compound	space group	functional	result	measured
orthorhombic CsCuO	Cmcm	r2SCAN	density 4.51 g/cm³; energy above competing phases -59 meV/atom; cohesive energy 3.54 eV/atom	-
monoclinic K3BaCu7S6	C2/m	DD-r2SCANH with spin-orbit coupling	calculated band gap 1.21 eV	-
trigonal Pb2CdF6	P-3m1	PBE0	calculated least direct gap 6.29 eV; density 7.33 g/cm³	-
CdZn3S4	P-43m	HSE06	calculated least direct gap 2.99 eV	Cd0.25Zn0.75S (alloy, P63mc): band gap = 3.2 eV (film, optical absorption)